Computed values

## potassium metatantalate (KTaO$_3$) [Pm$\bar{3}$m]
PBEsol results
remark: doubtful
orientation-averaged phonon thermal conductivity at room temperature: 13.84 W m-1 K-1
mean κ$_{lat}$ of the monoisotopic crystal at room temperature: 13.92 W m-1 K-1
measured: thermal conductivity = 13.4 W/(m K) (300 K, 3-omega)

## N$_2$Sr$_2$Zn [I4/mmm], under 5 GPa
PET-OMat-S (machine-learned potential) results
orientation-averaged phonon thermal conductivity at room temperature: 7.925 W m-1 K-1
in-plane (⊥ c) lattice thermal conductivity at room temperature: 7.247 W m-1 K-1
lattice thermal conductivity κ$_L$ along c at room temperature: 9.283 W m-1 K-1
mean κ$_{lat}$ of the monoisotopic crystal at room temperature: 8.192 W m-1 K-1

## rhombohedral LaAlO3 [R-3c], at 1.5 GPa
PET-OMAD-S (machine-learned potential) results
orientation-averaged phonon thermal conductivity at room temperature: 6.362 W m-1 K-1
in-plane (⊥ c) lattice thermal conductivity at room temperature: 6.091 W m-1 K-1
lattice thermal conductivity κ$_L$ along c at room temperature: 6.904 W m-1 K-1
mean κ$_{lat}$ of the monoisotopic crystal at room temperature: 6.367 W m-1 K-1
measured: LaAlO3 (R-3c) at ambient pressure: thermal conductivity = 9 W/(m K) (295 K), thermal conductivity = 11.5 W/(m K) (295 K, dc heated bar)

## boron nitride (BN) [F$\bar{4}$3m], ε$_{biax}$ = -3% in the (110) plane
PET-MAD-S 1.6 (machine-learned potential) results
orientation-averaged phonon thermal conductivity at room temperature: 1049 W m-1 K-1
mean κ$_{lat}$ of the monoisotopic crystal at room temperature: 2034 W m-1 K-1
measured: unstrained BN (zinc blende, F-43m): thermal conductivity = 7.4 W/(cm K) (300 K, highest experimentally achieved)

## zinc-blende ZnS
PBEsol results
orientation-averaged phonon thermal conductivity at room temperature: 40.44 W m-1 K-1
mean κ$_{lat}$ of the monoisotopic crystal at room temperature: 46.91 W m-1 K-1
measured: thermal conductivity = 0.26 W/(cm K) (zincblende, 300 K)

## B3 aluminium arsenide
PBEsol results
orientation-averaged phonon thermal conductivity at room temperature: 74.44 W m-1 K-1
mean κ$_{lat}$ of the monoisotopic crystal at room temperature: 74.44 W m-1 K-1
measured: thermal conductivity = 98 W/(m K) (300 K)

## Zn2STe [P-4m2]
PET-MAD-S 1.6 (machine-learned potential) results
orientation-averaged phonon thermal conductivity at room temperature: 14.86 W m-1 K-1
in-plane (⊥ c) lattice thermal conductivity at room temperature: 15.72 W m-1 K-1
lattice thermal conductivity κ$_L$ along c at room temperature: 13.15 W m-1 K-1
mean κ$_{lat}$ of the monoisotopic crystal at room temperature: 15.72 W m-1 K-1

## AlAs$_2$Ga [P3m1], +2.4% strain applied along the [0001] axis
PET-OMAD-S (machine-learned potential) results
orientation-averaged phonon thermal conductivity at room temperature: 28.01 W m-1 K-1
in-plane (⊥ c) lattice thermal conductivity at room temperature: 29.94 W m-1 K-1
lattice thermal conductivity κ$_L$ along c at room temperature: 24.16 W m-1 K-1
mean κ$_{lat}$ of the monoisotopic crystal at room temperature: 28.41 W m-1 K-1
measured: unstrained Al0.5Ga0.5As (alloy, F-43m): thermal conductivity = 11 W/(m K) (alloy)

## layered lithium cobalt dioxide [R$\bar{3}$m]
PBEsol results
orientation-averaged phonon thermal conductivity at room temperature: 28.47 W m-1 K-1
in-plane (⊥ c) lattice thermal conductivity at room temperature: 39.23 W m-1 K-1
lattice thermal conductivity κ$_L$ along c at room temperature: 6.928 W m-1 K-1
mean κ$_{lat}$ of the monoisotopic crystal at room temperature: 28.95 W m-1 K-1
measured: thermal conductivity = 4 W/(m K) (polycrystal, 280 K, steady-state)

## zinc-blende beryllium selenide
PBEsol results
orientation-averaged phonon thermal conductivity at room temperature: 109.9 W m-1 K-1
mean κ$_{lat}$ of the monoisotopic crystal at room temperature: 263.1 W m-1 K-1

## cubic barium difluoride, under 5 GPa
PET-OMAD-S (machine-learned potential) results
orientation-averaged phonon thermal conductivity at room temperature: 13.45 W m-1 K-1
mean κ$_{lat}$ of the monoisotopic crystal at room temperature: 13.52 W m-1 K-1
measured: BaF2 (Fm-3m) at ambient pressure: thermal conductivity = 11.72 W/(m K) (single crystal)

## Al2AsP [P-4m2]
PBEsol results
orientation-averaged phonon thermal conductivity at room temperature: 50.31 W m-1 K-1
in-plane (⊥ c) lattice thermal conductivity at room temperature: 53.60 W m-1 K-1
mean κ$_{lat}$ of the monoisotopic crystal at room temperature: 50.31 W m-1 K-1